{"formula": "bare GaN(101̄0) surface", "case": "reaction NH3(g) → NH2* + H* (dissociative adsorption; NH2 goes to the Ga atom and H to the N atom) at two bonded surface atoms (bare Ga and bare N), in-plane supercell area 1.32 nm²", "xc": "HSE06-D3(BJ)//r2SCAN+rVV10", "remark": "not checked against measurements", "adsorption energy prior to reaction, negative for binding [eV]": -1.64}
{"formula": "an isolated pair of neutral O and Fe atoms", "case": "lowest electronic state found, relative to the separate atoms", "xc": "scalar-relativistic ωB97M-V", "remark": "not checked against measurements", "energy relative to the separated atoms at R = 0.125 Å [eV]": 10139.5, "energy relative to the separated atoms at R = 0.15 Å [eV]": 7351.5, "energy relative to the separated atoms at R = 0.2 Å [eV]": 4180.3, "energy relative to the separated atoms at R = 0.25 Å [eV]": 2581.0, "energy relative to the separated atoms at R = 0.3 Å [eV]": 1708.7, "energy relative to the separated atoms at R = 0.35 Å [eV]": 1191.3}
{"formula": "amorphous indium-zinc oxide (5:1 In:Zn)", "case": "In atom (bonded to 6 O; to 5 O without the defect; 2.99 Å from the defect) at interstitial H (charge -1; as a hydroxyl; nearest metals In at 2.4 Å, In at 2.6 Å, In at 2.6 Å, In at 2.9 Å and In at 3.0 Å)", "xc": "HSE06 on r2SCAN geometries", "remark": "such values missed their lab check, which had only other elements; a learned potential made the glass; it may ionize in a larger cell; metals trap two of the electrons, and in HSE06 such forms are almost never as stable as charge +1; includes a lasting rearrangement of the glass; the sign means little, as η is near 1", "¹¹⁵In quadrupole coupling C_Q (eQV_zz/h) [MHz]": -69}
{"formula": "the gas-phase dissociative ionization e⁻ + BOI → BO + I⁺ + 2 e⁻", "xc": "B2GP-PLYP-D3(BJ)//ωB97X-D3(BJ)", "remark": "not checked against measurements", "0 K thermochemical limit for the reaction [eV]": 13.86}
{"formula": "Mo(NtBu)2(NMe2)2 adsorbed on TiN(111), with a full layer of O in the places of the next N, and H on one O in three", "case": "coverage 0.62 per nm², intact", "xc": "r2SCAN+rVV10", "remark": "an idealized termination; at best metastable, as a reacted form is lower in r2SCAN+rVV10", "slab deformation energy [eV]": 0.01, "adsorbate preparation energy [eV]": 0.04, "E_int between the deformed adsorbate and surface [eV]": -1.05, "nonlocal correlation contribution to the adsorption energy (dispersion) [eV]": -0.75}
{"formula": "isolated neutral Fe–Ru atom pair", "case": "for the lowest-energy unrestricted determinant found", "xc": "scalar-relativistic r2SCAN", "Nα − Nβ at R = 0.6 Å": 2, "Nα − Nβ at R = 0.7 Å": 4, "Nα − Nβ at R = 0.8 Å": 4, "Nα − Nβ at R = 0.9 Å": 4, "Nα − Nβ at R = 1 Å": 2, "Nα − Nβ at R = 1.1 Å": 2}
{"formula": "CsCl-type HgLi", "sg": "Pm3̄m", "case": "at the r2SCAN equilibrium geometry", "xc": "r2SCAN + spin-orbit coupling + Boltzmann transport with a constant mean free path", "remark": "not checked against measurements", "transverse orbital magnetoresistance ratio averaged over three axes for field times mean free path of 100 T nm [%]": 0.37, "transverse orbital magnetoresistance ratio averaged over three axes for field times mean free path of 1000 T nm [%]": 17, "three-axis-averaged longitudinal orbital magnetoresistance at Bλ = 100 T·nm [%]": 0.095, "three-axis-averaged longitudinal orbital magnetoresistance at Bλ = 1000 T·nm [%]": 4.6}
{"formula": "cubic dysprosium sesquioxide", "case": "Taᵢ defect, growth conditions chosen to minimise the dopant's formation energy, Ta chemical potential 0 eV referenced to the element", "xc": "r2SCAN with HSE06 band edges", "remark": "a lower state may be missing; the guest's 4f shell is frozen; not checked against measurements", "ΔEf(q = +2) with the Fermi energy at the VBM [eV]": -2.36, "ΔEf(q = +1) with the Fermi energy at the VBM [eV]": 1.84, "ΔEf(q = 0) with the Fermi energy at the VBM [eV]": 6.36, "ΔEf(q = -1) with the Fermi energy at the VBM [eV]": 11.39}
{"formula": "MoP", "sg": "P-6m2", "case": "free-standing 0.84 nm thick (10-10) film, 6 atomic layers, unlike faces with the top one P-terminated, with 9.7 Cl atoms/nm² adsorbed in an ordered layer on the top face", "xc": "r²SCAN", "remark": "this method missed its lab check on elements' work functions", "average work function of the top and bottom surfaces [eV]": 4.55}
{"formula": "gaseous SiH3(NMe2)", "case": "name: (dimethylamino)silane", "xc": "binary-encounter-Bethe (BEB) theory on Hartree-Fock orbitals with an ωB97M-V threshold", "remark": "not checked against measurements", "maximum of the total ionization cross section σ_ion(E) for electron collisions [Å²]": 11.9, "peak position of the electron-impact ionization cross section [eV]": 72}
{"formula": "CH₂C(O)O(ads) on Pt(111)", "xc": "rev-vdW-DF2", "remark": "this method missed its lab check", "formation energy taking CH₄(g), H₂O(g) and H₂(g) as reference states [eV]": 3.04}
{"formula": "WSi₂ (tungsten silicide)", "sg": "I4/mmm", "case": "C11b crystal, one-dimensional strain along the normal to (100), laterally clamped", "xc": "r²SCAN", "E_strain at tensile strain ε = 1.2% [meV atom⁻¹]": 2.7, "E_strain at tensile strain ε = 3% [meV atom⁻¹]": 16.2, "E_strain at tensile strain ε = 6% [meV atom⁻¹]": 60.8, "E_strain at tensile strain ε = 9% [meV atom⁻¹]": 128.6, "E_strain at tensile strain ε = 12% [meV atom⁻¹]": 215.1, "E_strain at tensile strain ε = 15% [meV atom⁻¹]": 316.7}
{"formula": "the second transition state in the aqueous cleavage of the Si-N bond of SiF3-NHSiH3 (a cluster model of silicon nitride) by OH⁻ with N(CH3)4⁺", "case": "3 further explicit waters, etchant at 1 mol/L, its parts already together, associative path; at this point: H transfer", "xc": "ωB97M-V/SMD//B3LYP-D4", "Si–N(leaving group) Wiberg bond index": 0.51, "IAO partial charge of the central Si [e]": 1.97, "IAO charge on the leaving N [e]": -1.04}
{"formula": "beta-ruthenium tetraphosphide", "sg": "P1̄", "xc": "rev-vdW-DF2", "mean atomic volume [Å³/atom]": 16, "expt.": "volume 15.44 Å³/atom (diffraction)"}
{"formula": "hydroxylated monoclinic HfO2(-111), with 2.3 terminal OH and 2.3 bridging OH per nm²", "case": "O atom (in C9H24HfN3O3; bonded to H and O; donating an H bond to O) of the adsorbed product of the step O-Hf(NEtMe)3* + O3 → O-Hf(NEtMe)2(NMeCHMe-OOOH)* (earlier: Hf(NEtMe)4 binds at O-H and loses NEtMe as HNEtMe), coverage 0.76 per nm²", "xc": "r2SCAN ΔSCF on r2SCAN+rVV10 geometries", "remark": "not checked against measurements; the product may have lower forms; less sure, as electrons probably drifted into a level that the hole pulls down", "ΔBE(O 1s) vs. O bonded to O in O₃(g) [eV]": -2.71, "final-state part of ΔBE(O 1s) vs. O bonded to O in O₃(g) [eV]": -2.18}
{"formula": "alpha-Al2O3", "sg": "R-3c", "case": "N on O's site next to N on O's site, charge +2, spin 1, about C1 symmetry, nucleus: Al with 4 O at 1.74 to 2.08 Å and 2 N at 1.94 to 2.08 Å, 1.94 Å from the atom with the most spin", "xc": "HSE06", "remark": "the isotropic part lacks core polarization", "a_iso(²⁷Al) [MHz]": -6.50, "axial part b of the aluminum-27 hyperfine interaction (A∥ = A_iso + 2b) [MHz]": 2.80}
{"formula": "gas-phase ion-pair formation e⁻ + ZrCl2(OMe) → ZrCl(OMe)⁺ + Cl⁻ + e⁻", "xc": "CCSD(T)//ωB97X-D3(BJ)", "remark": "not checked against measurements", "0 K thermochemical limit for the reaction [eV]": 8.34}
{"formula": "a-InGaZnO₄ at a low density of 4.75 g/cm³", "case": "O atom (neighbours Zn at 1.96 Å (which has 4 O), In at 2.28 Å (5 O), In at 2.30 Å (6 O), In at 2.31 Å (3 O); 3.04 Å from the defect) at an O vacancy holding one H (charge -1; as H on metal; the missing O was bonded to 2 In and 1 Zn; nearest metals In at 1.4 Å, In at 2.4 Å, Zn at 2.6 Å, Ga at 3.1 Å and In at 3.7 Å)", "xc": "LAK on r2SCAN geometries", "remark": "such values missed their lab check; a learned potential made the glass; metals trap two of the electrons, and in HSE06 such forms are almost never as stable as charge +1; the sign means little, as η is near 1", "¹⁷O QCC (C_Q) [MHz]": -1.98, "asymmetry ηQ of the quadrupole coupling tensor": 0.86}
{"formula": "wurtzite GaN with Mg on 12.5% of the cation sites and Mo on 4.17% of the cation sites", "case": "stress-free, one quasi-random Ga40Mg6Mo2N48 cell", "xc": "r2SCAN+rVV10", "average Born dynamical charge of Ga transverse to the c axis [e]": 2.69, "mean Z*33 of Ga (3 ∥ c) [e]": 2.80, "average Born dynamical charge of Mg transverse to the c axis [e]": 1.88, "mean Z*33 of Mg (3 ∥ c) [e]": 2.11, "average Born dynamical charge of Mo transverse to the c axis [e]": 3.36, "mean Z*33 of Mo (3 ∥ c) [e]": 4.31}
{"formula": "amorphous indium-gallium oxide (3:1 In:Ga)", "case": "O atom (neighbours In at 2.18 Å (which has 5 O), In at 2.26 Å (6 O), In at 2.27 Å (5 O), In at 2.31 Å (6 O)), quenched, defect-free, sample ID 2, 1 eV broadening applied, energy calibrant: measured ZnO peak", "xc": "LAK with a full core hole on r2SCAN geometries", "remark": "such values missed their lab check; a learned potential made the glass", "O K-edge absorption threshold (taken at a cross-section of 0.25 Mb) [eV]": 531.08, "centroid energy of the O K-edge absorption spectrum between 528 and 548 eV [eV]": 538.14, "O K-edge NEXAFS peak position (1st of 4) [eV]": 532.7, "O K-edge absorption peak energy (2nd of 4 peaks) [eV]": 536.7, "O K-edge absorption peak energy (3rd of 4 peaks) [eV]": 544.3, "oxygen K-edge absorption peak energy (4th of 4 peaks) [eV]": 547.0}
{"formula": "zinc-blende AlAs", "sg": "F-43m", "case": "F on As's site, with the pure elements as reservoirs", "xc": "HSE06", "remark": "not checked against measurements", "defect formation energy at mid-gap [eV]": -0.93, "stable charge state q at midgap EF [e]": 0.00, "ΔEf(q = +2) with the Fermi energy at the VBM [eV]": -2.66, "ΔEf(q = 0) with the Fermi energy at the VBM [eV]": -0.93}
{"formula": "the reaction MoO(PhMe)* → MoO* + PhMe* on Mo(110)", "xc": "harmonic transition-state theory on optB88-vdW//rev-vdW-DF2", "remark": "the same calculation in rev-vdW-DF2 missed its lab check on barriers; the saddle has no imaginary mode on a rigid slab", "log10 of the rate constant of the forward reaction in s⁻¹ at 200 °C": 4.0, "log10 of the rate constant of the forward reaction in s⁻¹ at 300 °C": 5.6, "log10 of the rate constant of the forward reaction in s⁻¹ at 400 °C": 6.7, "300 °C reverse rate constant per site at unit coverages, log10(k/s⁻¹)": 7.4}
{"formula": "AlH₂(CH₃)/CoAl(110) with mixed Al/Co termination", "xc": "optB88-vdW//rev-vdW-DF2", "remark": "the same calculation in rev-vdW-DF2 missed its lab check on binding energies", "harmonic Gibbs free energy of adsorption at 10 Pa and 200 °C [eV]": -2.30, "harmonic Gibbs free energy of adsorption at 10 Pa and 300 °C [eV]": -2.06, "harmonic Gibbs free energy of adsorption at 10 Pa and 400 °C [eV]": -1.82}
{"formula": "MoSi₂ (moly disilicide)", "sg": "I4/mmm", "case": "freestanding 0.59 nm (101) film, 6 atomic planes, Si termination top and bottom, bulk-truncated d12(Si–Mo) = 0.99 Å, 300 K, I ∥ [11̄1̄]", "xc": "r²SCAN", "remark": "not checked against measurements", "ballistic conductance per unit width at E − EF = -0.2 eV [G₀/nm]": 5.05, "ballistic conductance per unit width at E − EF = -0.1 eV [G₀/nm]": 4.69, "ballistic conductance per unit width at E − EF = +0.1 eV [G₀/nm]": 4.61, "ballistic conductance per unit width at E − EF = +0.2 eV [G₀/nm]": 4.88}
{"formula": "B-Nb2O5", "sg": "C2/c", "case": "Zr on Nb's site", "xc": "DD-RSH-CAM", "remark": "this charge state isn't settled", "nearest-neighbour Zr–O distance, charge state +1 [Å]": 1.95, "magnitude of the Zr displacement from its lattice site for defect charge +1 [Å]": 0.21, "nearest-neighbour Zr–O distance, charge state 0 [Å]": 1.97, "magnitude of the Zr displacement from its lattice site for defect charge 0 [Å]": 0.23, "nearest-neighbour Zr–O distance, charge state -1 [Å]": 1.92, "magnitude of the Zr displacement from its lattice site for defect charge -1 [Å]": 0.03}
{"formula": "pair of bare Co(0001) and, as its reference, amorphous SiO₂ with 4.1 OH/nm²", "case": "initial uptake of pentakis(dimethylamido)tantalum with no inhibitor, P_prec = 10 Pa", "xc": "transition-state theory on optB88-vdW//r2SCAN+rVV10 (no better than guessing on published processes)", "remark": "r2SCAN+rVV10 missed its lab check on sticking probabilities; first steps on ideal surfaces, not a film's selectivity; one patch of a glass that a learned potential made; the slab has a lower form; this approach missed its lab check on selectivity; uptake on Co(0001) may be too high", "log10 of the uptake rate ratio of Co(0001) to SiO₂ at 150 °C": 0.0, "log10 of the uptake rate ratio of Co(0001) to SiO₂ at 250 °C": 0.0, "log10 of the uptake rate ratio of Co(0001) to SiO₂ at 350 °C": 0.0}
{"formula": "bare Cu(111)", "case": "reaction Hf(NMe2)4 → C8H23HfN4* + H* (by C-H scission; Hf(NMe2)4 = tetrakis(dimethylamido)hafnium) at a full inhibitor layer of diethyl sulfide (bound by Et2S → C4H9S* + ½ H2; 2.7 per nm²), 1.48 nm² cell", "xc": "rev-vdW-DF2//r2SCAN+rVV10", "remark": "not checked against measurements; a product has no bond to the surface, and might desorb; the inhibitors move aside, over an unknown barrier", "energy of the adsorbed products relative to the separated reactants [eV]": 0.82}
{"formula": "ZrO₂ (polar orthorhombic, No. 29) doped with Y and Nb on 12.5% and 12.5% of the cation sites respectively", "case": "fully relaxed (zero stress), one Zr₂₄Y₄Nb₄O₆₄ SQS realization, single ferroelectric domain, Voigt axes 1 ∥ long lattice vector and 3 ∥ P counted from fluorite", "xc": "r²SCAN", "remark": "not checked against measurements", "stiffness coefficient C44 [GPa]": 78, "stiffness coefficient C55 [GPa]": 68, "stiffness coefficient C66 [GPa]": 107}
{"formula": "NiLuGe₃", "sg": "Cmmm", "case": "geometry optimized at the r²SCAN level, axis convention c < a < b", "xc": "HSE06", "ballistic-limit conductance per cross-sectional area, current crossing the (111) plane [×10¹⁵ S/m²]": 0.407}
{"formula": "ruthenium interstitial in amorphous HfSiO₄", "case": "charge state -1, EF at midgap, averaged over the lowest-energy site of each cell", "xc": "r2SCAN+rVV10 on r2SCAN geometries", "remark": "not checked against measurements; a learned potential made the glass", "solution energy with respect to elemental bulk Ru [eV]": 4.38, "solution energy with a gas-phase Ru atom as reference [eV]": -2.29}
{"formula": "Ga₂O₃ in the amorphous state", "case": "O atom (bonded to 4 Ga at 1.90 to 2.30 Å), quenched structure 3, no defects", "xc": "r2SCAN with semicore states", "remark": "such values missed their lab check; a learned potential made the glass", "¹⁷O QCC (C_Q) [MHz]": 3.88}
{"formula": "reaction RuCl₂(NH₂)(g) + e⁻ → RuCl(NH₂)⁻(g) + Cl(g)", "xc": "CCSD(T)//ωB97X-D3(BJ)", "remark": "not checked against measurements", "0 K thermochemical limit for the reaction [eV]": 1.11}